DFT results

* Tl4PbI6 (#55): DFT-PBE (remark: doubtful: it includes the strain energy of another functional's geometry) enthalpy of formation -0.74 eV/atom
* rhombohedral BiFeO3 (#161), ε_[11-20] = -1%, uniaxial: DFT-PBE (remark: not the ground state) average volume per atom 12.4 Å^3/atom; vs lab value: unstrained BiFeO3 (R3c): volume 12.47 Å³/atom (295 K, diffraction)
* MnZnTiO4 (#74), ε_[001] = -1.5%, uniaxial: DFT-PBE DOS within ~0.4 eV of E_F 0.332 states/eV per atom, spin polarization around the Fermi energy 48.37 %, largest local magnetic moment (spin contribution) 3.840 Bohr magnetons, E(ε) − E(0) 1.092 meV/atom, applied uniaxial stress (σ > 0 for tension) -1.788 GPa
* CdHgAsBr (R3m), -2.4% uniaxial strain along [0001]: DFT-PBEsol average volume per atom 30.4 Å^3/atom
* SiS2 (#14): PBE+D3(BJ) minimum optical phonon frequency ω_min at the Γ point (imaginary modes negative) 80.19 cm^-1
* TiNiCuAl (#99), under biaxial strain of +2.4% in the (001) plane, other dimensions fixed: DFT-PBE average electron speed at the Fermi level 3.552 10⁵ m/s, spin polarization around the Fermi energy 20.83 %, largest local magnetic moment (spin contribution) 0.315 Bohr magnetons, E(ε) − E(0) 11.68 meV/atom, avg. in-plane stress (+ = tension) 6.268 GPa
* ZnAl (#8), biaxial ε_∥ = +1%, (001) plane: DFT-PBE longest center-to-vertex distance in the Zn coordination polyhedron 2.869 Å, out-of-plane strain ε_⊥ for the (001) orientation -1.454 %
* NaSr2CBr (P4mm): DFT (LDA) DOS within ~0.2 eV of E_F 0.358 states/eV per atom
* HfZr3N4 (P4/mmm), -2.4% biaxial strain in the (001) plane: DFT-PBE N(E_F) 0.306 states/eV per atom, avg. in-plane stress (+ = tension) -16.41 GPa
* ordered Ge0.5Si0.5O2 (#4): DFT (LDA) conduction-band effective mass 0.53 m₀
* Al3As2Sb (#8): DFT-PBEsol calculated band gap E_g 0.97 eV
* TaWTe4 (#187): DFT-PBE (remark: doubtful: it includes the strain energy of another functional's geometry) enthalpy of formation -0.23 eV/atom
* CoMnO3 (#148): DFT (LDA) (remark: not the ground state) net magnetic moment μ 1.20 μB/atom; vs lab value: saturation moment per atom 0.144 μB (ilmenite, extrapolated to 0 K and infinite field)
* ordered Zr0.75Ti0.25O2 (#121): PET-OMAD-S+D3(BJ) (machine-learned potential) average volume per atom 10.7 Å^3/atom
* Sr2AlNbO6 (#123): DFT-PBEsol average volume per atom 12.0 Å^3/atom
* ScCdInO4 (#160), pressure: 2.5 GPa: DFT-r2SCAN calculated band gap E_g 1.78 eV
* ordered WS1.5Te0.5 (#44): DFT (LDA) average volume per atom 19.2 Å^3/atom
* HfSSe, sheet: DFT-HSE06 calculated band gap E_g 1.39 eV
* CaTiMoO6 (#149): LAK (remark: doubtful: it includes the strain energy of another functional's geometry) enthalpy of formation -2.93 eV/atom
* cubic ZnS, biaxial ε_∥ = -3.6%, (001) plane: DFT (LDA) E(ε) − E(0) 16.64 meV/atom, avg. in-plane stress (+ = tension) -4.097 GPa
* NaZnHBr2 (Pmmm), at 5 GPa: GLLB-SC calculated band gap E_g 2.68 eV
* Si4C3Ge (#160): DFT-r2SCAN DOS within ~0.2 eV of E_F 0.199 states/eV per atom
* PdAu (R-3m), +1.5% biaxial strain in the (0001) plane: DFT-PBEsol cell parameter a 2.860 Å, lattice parameter c 13.52 Å, calculated density 15.78 g/cm^3, mean nearest-neighbor separation 2.794 Å, minimum first-shell distance around Au 2.794 Å, longest center-to-vertex distance in the Au coordination polyhedron 2.860 Å
* W2RhCo5 (Amm2): PET-OMat-S (machine-learned potential) minimum optical phonon frequency ω_min at the Γ point (imaginary modes negative) 101.7 cm^-1
* GaAs, ε_[111] = -4.5%, uniaxial: revPBE minimum optical phonon frequency ω_min at the Γ point (imaginary modes negative) 254.9 cm^-1
* MnO (R-3m), -1% biaxial strain in the (0001) plane: PET-OMat-S (machine-learned potential) (remark: doubtful) E(ε) − E(0) 1.834 meV/atom, avg. in-plane stress (+ = tension) -2.601 GPa
* LaFePtSn2 (#119): DFT-PBE enthalpy of formation -0.49 eV/atom
* In2GaAlO4 (#149): optB88-vdW (remark: doubtful: it includes the strain energy of another functional's geometry) enthalpy of formation -2.03 eV/atom
* ordered W0.5Mo0.5S2, freestanding sheet, uniaxial ε = +1.6% along the shortest lattice translation: DFT-PBEsol minimum optical phonon frequency ω_min at the Γ point (imaginary modes negative) 144.0 cm^-1
* Mo2TiSe6 (#164): DFT-r2SCAN DOS within ~0.2 eV of E_F 0.389 states/eV per atom
* AuCu3-type YTl3 (#221): DFT-PBE average volume per atom 27.5 Å^3/atom; vs lab value: volume 25.63 Å³/atom (diffraction)
* high quartz (SiO2), biaxial ε_∥ = +3%, (0001) plane: rigid-ion Morse (force field) E(ε) − E(0) 11.39 meV/atom, avg. in-plane stress (+ = tension) 4.348 GPa